DFT results

When Ga6As2PSb3 in P31m is calculated with HSE06 hybrid DFT, the theoretical bandgap is 0.0 eV.
We ran DFT-LDA on Pb2ZrTiO6 in I4mm ([001] axis strained uniaxially by +1%) and found that its theoretical bandgap is 2.2 eV.
When CaLuScTe2Se2 in P2/m is calculated with GGA-PBEsol, the cell volume per atom is 28 Å³ per atom.
We ran GW (G₀W₀@PBE) on Zn2HfGeO6 in R3 and found that its theoretical bandgap is 4.8 eV.
When antifluorite Rb2Se in Fm-3m is calculated with PBEsol+D3(BJ), the direction-averaged optical dielectric constant is 3.385, the n∞ (orientational average) is 1.840 and the birefringence (ne − no) is 0.000.
When KCrAs2S7 in C2 is calculated with GGA-PBEsol, the electron effective mass is 0.39 m_e.
When MnO2 in P4_2nm (12 GPa) is calculated with GGA-PBE, the hole conductivity effective mass (directional harmonic mean) is 1.959 m_e and the highest spin magnetic moment among all atomic sites is 2.151 μB. In the lab, MnO2 (rutile, P42/mnm) at ambient pressure shows an ordered moment of 2.34 μB (for Mn, neutron scattering).
We ran GGA-PBE on 4H-SiC in P63mc and found that its cell volume per atom is 11 Å³ per atom. When SiC (R3m) is measured, the volume is 10.33 Å³/atom (diffraction).